DFT results

PBE0 predicts that HfZr<sub>2</sub>TiO<sub>8</sub> (I-42m) has a calculated band gap E<sub>g</sub> of 5.87 eV.
PBE gives Ba2TiRuO6 (Amm2) (+1.5% biaxial strain in the (001) plane) a DOS spin polarization near E<sub>F</sub> of 19.35 %, an elastic strain energy of 5.403 meV atom⁻¹ and an average in-plane stress (tensile positive) of 4.429 GPa.
PBEsol gives MnCoPd<sub>3</sub>Pt<sub>3</sub> (P-4m2) a volumetric mass density of 14.87 g/cm³, an average nearest-neighbor distance of 2.705 Å, a lattice constant a of 3.836 Å, a c-axis lattice parameter of 7.727 Å and a mean Pt-site bond distance (CN = 12) of 2.715 Å.
Experiment gives TiS2 (P-3m1) a volume of 18.96 Å³/atom (diffraction). optB88-vdW gives TiS<sub>2</sub> (P-3m1) a cell volume per atom of 19.2 Å³ per atom.